Q: What does r2SCAN meta-GGA give for K2ZnSiTe4 (space group I-42m, no. 121)?
A: The G is 13 GPa and the Young's modulus E is 32 GPa.

Q: What does r²SCAN+rVV10 give for cryolite-type Na3ScCl6?
A: The G is 14 GPa and the Young's modulus E is 35 GPa.

Q: What does r2SCAN meta-GGA give for Ti2ZnN MAX phase?
A: The G is 103 GPa and the Young's modulus E is 253 GPa.

Task: estimate the r2SCAN meta-GGA result for Ba2MgC6O6N6 (space group R-3, no. 148).
Answer: G 35 GPa and Young's modulus E 89 GPa

Q: What does r2SCAN meta-GGA give for As2S5 (space group Fdd2)?
A: The G is 5 GPa and the Young's modulus E is 12 GPa.

Task: estimate the r2SCAN meta-GGA result for V3WIr4 (space group Cmmm, no. 65).
Answer: G 144 GPa and Young's modulus E 374 GPa

Q: What does r²SCAN+U+rVV10 give for CuTiF6 (space group P-1, no. 2)?
A: The G is 27 GPa and the Young's modulus E is 65 GPa.

Q: What does r2SCAN meta-GGA give for Ca6NbO8 (space group Fm-3m, no. 225)?
A: The G is 72 GPa and the Young's modulus E is 177 GPa.

Q: What does r²SCAN+U give for orthorhombic Gd2TiO5?
A: The G is 67 GPa and the Young's modulus E is 173 GPa.

Task: estimate the r2SCAN meta-GGA result for Ti5TaC6 (space group C2/m).
Answer: G 210 GPa and Young's modulus E 502 GPa

Q: What does r2SCAN meta-GGA give for Eu2CoRu3Ge4 (space group P-4m2, no. 115)?
A: The G is 61 GPa and the Young's modulus E is 152 GPa.

Q: What does r²SCAN+rVV10 give for CoC4H2O4·3H2O (space group P-1, no. 2)?
A: The G is 14 GPa and the Young's modulus E is 38 GPa.

Task: estimate the r2SCAN meta-GGA result for A15 V3Sb.
Answer: G 86 GPa and Young's modulus E 225 GPa

Task: estimate the GGA-PBEsol result for MgCoGa (space group Imma, no. 74).
Answer: G 67 GPa and Young's modulus E 168 GPa

Q: What does r2SCAN meta-GGA give for monoclinic Pt3Si?
A: The G is 63 GPa and the Young's modulus E is 173 GPa.

Q: What does r2SCAN meta-GGA give for Sr2Ga3 (space group Immm, no. 71)?
A: The G is 21 GPa and the Young's modulus E is 54 GPa.

Q: What does r2SCAN meta-GGA give for BaSr2MgSi2O8 (space group P-3m1, no. 164)?
A: The G is 70 GPa and the Young's modulus E is 173 GPa.

Task: estimate the r2SCAN meta-GGA result for Ti3GaO (space group Cmcm).
Answer: G 81 GPa and Young's modulus E 209 GPa

Q: What does r2SCAN meta-GGA give for CaGeN2 (space group I-42d, no. 122)?
A: The G is 55 GPa and the Young's modulus E is 144 GPa.

Q: What does r2SCAN meta-GGA give for MgGeTeO6 (space group P-31c, no. 163)?
A: The G is 79 GPa and the Young's modulus E is 199 GPa.

Q: What does r²SCAN+rVV10 give for CuAlTeSe (space group I212121)?
A: The G is 29 GPa and the Young's modulus E is 74.7 GPa.

Q: What does r2SCAN meta-GGA give for GdCd3 (space group P6_3/mmc, no. 194)?
A: The G is 18 GPa and the Young's modulus E is 48 GPa.

Task: estimate the r2SCAN meta-GGA result for MoRu3 (space group P-6m2, no. 187).
Answer: G 151 GPa and Young's modulus E 391 GPa

Task: estimate the r2SCAN meta-GGA result for SnSiO4 (space group I-4).
Answer: G 13 GPa and Young's modulus E 33 GPa

Task: estimate the r2SCAN meta-GGA result for Ti3InO (space group Cmcm, no. 63).
Answer: G 65 GPa and Young's modulus E 169 GPa

Q: What does r²SCAN+rVV10 give for CuMnGaSe3 (space group Cm, no. 8)?
A: The G is 22 GPa and the Young's modulus E is 60 GPa.

Q: What does r²SCAN+U+rVV10 give for Y2CuGe4O12 (space group P-1, no. 2)?
A: The G is 45 GPa and the Young's modulus E is 116 GPa.

Task: estimate the r2SCAN meta-GGA result for wurtzite ZnS.
Answer: G 35 GPa and Young's modulus E 92 GPa
Experiment gives it a shear modulus of 33.3 GPa (single crystal) and a Young's modulus of 87.3 GPa (single crystal).

Q: What does r²SCAN+rVV10 give for MnN (space group F-43m, no. 216)?
A: The G is 38 GPa and the Young's modulus E is 105 GPa.

Q: What does r2SCAN meta-GGA give for SrCuSn2 (space group Cmcm, no. 63)?
A: The G is 29 GPa and the Young's modulus E is 74 GPa.

Task: estimate the r2SCAN meta-GGA result for Sr2CuGaO3S (space group P4/nmm, no. 129).
Answer: G 59 GPa and Young's modulus E 148 GPa

Q: What does r2SCAN meta-GGA give for Rb3(CO3)F (space group R-3c, no. 167)?
A: The G is 12 GPa and the Young's modulus E is 31 GPa.